BaTeO4 (P21/c): theory against experiment

Volume
- calculated, HSE06: 17.15 Å³/atom
- calculated, PBEsol: 16.82 Å³/atom
- calculated, SevenNet-l3i5+D3(BJ) (machine-learned potential): 17.23 Å³/atom
- calculated, r2SCAN: 16.95 Å³/atom
- expt.: 16.71 Å³/atom (295 K, diffraction)